When unstrained Sn (beta-Sn, body-centred tetragonal, I41/amd) is measured, the highest zone-centre phonon is 125.1 cm⁻¹ (300 K, Raman scattering). According to GGA-PBE, β-tin [I41/amd] (+4.5% biaxial strain in (001), no Poisson relaxation) (remark: without LO-TO splitting) has a highest Γ-point phonon frequency of 85 cm^-1. At the GGA-PBEsol level, Mg2Ca [P63/mmc] (remark: without LO-TO splitting) shows a highest Γ-point phonon frequency of 285 cm^-1. At the GGA-PBEsol level, Mg3Sb2 [P-3m1] (remark: without LO-TO splitting) shows a highest Γ-point phonon frequency of 246 cm^-1. According to GGA-PBEsol, cubic mercuric fluoride (remark: without LO-TO splitting) has a highest Γ-point phonon frequency of 231 cm^-1. According to PBE+D4, cadmium chloride [R-3m] (+2.4% [11-20] uniaxial strain, lateral dimensions fixed) (remark: without LO-TO splitting) has a highest Γ-point phonon frequency of 215 cm^-1. At the LDA level, L10 ZnPt (remark: without LO-TO splitting) shows a highest Γ-point phonon frequency of 211 cm^-1. At the GGA-PBEsol level, GaAl3N4 [P-4m2] (remark: without LO-TO splitting) shows a highest Γ-point phonon frequency of 812 cm^-1. According to GGA-PBEsol, antifluorite lithium telluride (remark: without LO-TO splitting) has a highest Γ-point phonon frequency of 308 cm^-1. According to GGA-PBEsol, nickel(II) telluride [P63/mmc] (lattice fixed to that of PdTe) (remark: without LO-TO splitting) has a highest Γ-point phonon frequency of 109 cm^-1. Measurements on AlAs (F-43m) find a highest zone-centre phonon of 363 cm⁻¹ (zinc blende, Raman). According to LDA, aluminum arsenide (remark: without LO-TO splitting) has a highest Γ-point phonon frequency of 362 cm^-1. At the PET-MAD-S 1.6 (machine-learned potential) level, L10 titanium aluminide (+3% biaxial strain in (001), no Poisson relaxation) (remark: without LO-TO splitting) shows a highest Γ-point phonon frequency of 307 cm^-1. At the PET-OMat-S (machine-learned potential) level, fluorite-type SrCl2 [Fm-3m] (remark: without LO-TO splitting) shows a highest Γ-point phonon frequency of 171 cm^-1. At the GGA-PBEsol level, ZnHgSe2 [P3m1] (remark: without LO-TO splitting) shows a highest Γ-point phonon frequency of 207 cm^-1. According to GGA-PBEsol, VTa2CN2 [P3m1] (remark: without LO-TO splitting) has a highest Γ-point phonon frequency of 693 cm^-1. At the GGA-PBEsol level, GaInBP3 [Imm2] (remark: without LO-TO splitting) shows a highest Γ-point phonon frequency of 626 cm^-1. At the GGA-PBEsol level, InBP2 [P-4m2] (remark: without LO-TO splitting) shows a highest Γ-point phonon frequency of 637 cm^-1. At the GGA-PBEsol level, CaMg2Sb2 [P-3m1] (-1% biaxial strain in the (0001) plane) (remark: without LO-TO splitting) shows a highest Γ-point phonon frequency of 247 cm^-1. At the rSCAN level, Al2AsSb [P-4m2] (ε_biax = -1% in the (001) plane) (remark: without LO-TO splitting) shows a highest Γ-point phonon frequency of 371 cm^-1. At the GGA-PBEsol level, calcium chloride [Fm-3m] (remark: without LO-TO splitting) shows a highest Γ-point phonon frequency of 194 cm^-1. At the GGA-PBEsol level, NiIn2 [I4/mcm] (remark: without LO-TO splitting) shows a highest Γ-point phonon frequency of 207 cm^-1. At the EAM (force field) level, ruthenium (remark: without LO-TO splitting) shows a highest Γ-point phonon frequency of 318 cm^-1. At the PET-OMAD-S (machine-learned potential) level, MoSb [P-6m2] (remark: without LO-TO splitting) shows a highest Γ-point phonon frequency of 259 cm^-1. According to GGA-PBEsol, BiMgHg [P4/nmm] (remark: without LO-TO splitting) has a highest Γ-point phonon frequency of 222 cm^-1. At the PET-OMAD-S (machine-learned potential) level, rock-salt ScBi [Fm-3m] (remark: without LO-TO splitting) shows a highest Γ-point phonon frequency of 194 cm^-1. At the GGA-PBEsol level, AlB2-type scandium diboride [P6/mmm] (under 6 GPa) (remark: without LO-TO splitting) shows a highest Γ-point phonon frequency of 794 cm^-1. According to LDA, rock-salt hafnium carbide (under 16 GPa) (remark: without LO-TO splitting) has a highest Γ-point phonon frequency of 510 cm^-1. At the MEAM (force field) level, rock-salt titanium carbide (remark: without LO-TO splitting) shows a highest Γ-point phonon frequency of 695 cm^-1. According to RPBE, Sn2GeSi [P-4m2] (remark: without LO-TO splitting) has a highest Γ-point phonon frequency of 312 cm^-1. According to r²SCAN, TiTaMoAl [P4mm] (remark: without LO-TO splitting) has a highest Γ-point phonon frequency of 315 cm^-1. As measured, InP (zinc blende (B3), F-43m) at ambient pressure has a highest zone-centre phonon of 306.9 cm⁻¹ (confocal micro-Raman). According to GGA-PBEsol, indium phosphide (under 6 GPa) (remark: without LO-TO splitting) has a highest Γ-point phonon frequency of 325 cm^-1. At the r²SCAN level, VZrGe2 [P4/mmm] (remark: doubtful; without LO-TO splitting) shows a highest Γ-point phonon frequency of 299 cm^-1. In experiments on GaSb (F-43m), the highest zone-centre phonon is 226 cm⁻¹ (by Raman scattering, on a bulk sample). According to GGA-PBE, gallium antimonide (remark: without LO-TO splitting) has a highest Γ-point phonon frequency of 217 cm^-1.